DFT results

Within MACE-MPA-0 (machine-learned potential), Ti2CN [P4/mmm] is found to have a cell volume per atom of 9.8 Å^3/atom.
Within PBE, a (001) film of LuBi (about 12 Å thick) is found to have a vacuum work function of 4.05 eV.
Within PBE+D4, the (11-20) surface of CuPt-ordered In0.5Ga0.5Sb (film thickness 6.7 Å) (remark: doubtful: the gap is so narrow that the bands may be crossed or inverted) is found to have a computed lowest direct bandgap of 0.418 eV. Experiment gives bulk In0.5Ga0.5Sb (alloy, F-43m) a band gap of 0.43 eV.
Within PBE, KRbHfCl6 [F-43m, #216] is found to have a highest phonon frequency at q = 0 for the cell used in the calculation of 321.2 1/cm, a Voigt–Reuss–Hill shear modulus of 5.44 GPa, an E_Hill of 13.97 GPa, a ν (Hill average) of 0.285, a longitudinal sound velocity vl (polycrystalline) of 2.407 km s⁻¹ and a polycrystalline transverse sound velocity of 1.321 km s⁻¹.
A 2D sheet of ordered BiBr1.5I1.5 [Cm, #8] (1L) was studied in LDA (remark: doubtful), where its CBM depth below vacuum equals 4.29 eV.
Hf2Zr4C3N3 [C2/m, #12] was studied in LDA, where its DOS near EF (about ±0.4 eV) equals 0.268 states/eV per atom and its mixing energy relative to Zr2CN and Hf2CN in the C2/m structure equals 3.411 meV/atom.
ordered Ga0.25Al0.75N [Pm, #6] was studied in PBEsol+D3(BJ), where its computed largest gap near EF equals 3.424 eV and its computed energy of the lowest unoccupied state relative to the highest occupied state equals 3.424 eV. Experiment gives Ga0.25Al0.75N (alloy, wurtzite, P63mc) a band gap of 5.25 eV (film, 300 K, deep-UV photoluminescence).
NiAl3 [P-6m2, #187] was studied in revPBE, where its DOS near EF (about ±0.4 eV) equals 0.434 states/eV per atom.
A 2D sheet of CdI2-type MgI2 (1L) was studied in LDA, where its CBM depth below vacuum equals 2.74 eV.
Within PBEsol+D3, the (100) surface of Al2Cu [C2/m, #12] (film thickness 13.4 Å) is found to have a vacuum work function of 4.31 eV.
Within PBE0@PBE, Cd2Sn3O8 [C2/m, #12] is found to have a computed largest gap near EF of 3.272 eV and a computed energy of the lowest unoccupied state relative to the highest occupied state of 3.272 eV.
Within r2SCAN, the (010) surface of Sn4GeS3Te2 [R3m] (6.2 Å film) (remark: doubtful: it includes the strain energy of another functional's geometry) is found to have a surface energy of 0.29 J/m2.